SrHOBr (space group P6₃mc, hexagonal), keeping the SrHOCl lattice | PBEsol | calculated band gap: 4.74 eV
L10 CuAu (space group P4/mmm, tetragonal), -3% equibiaxial strain in (100) | r²SCAN+SOC | volume: 14.4 Å^3/atom [measured: unstrained CuAu (P4/mmm): volume 14.39 Å³/atom (diffraction)]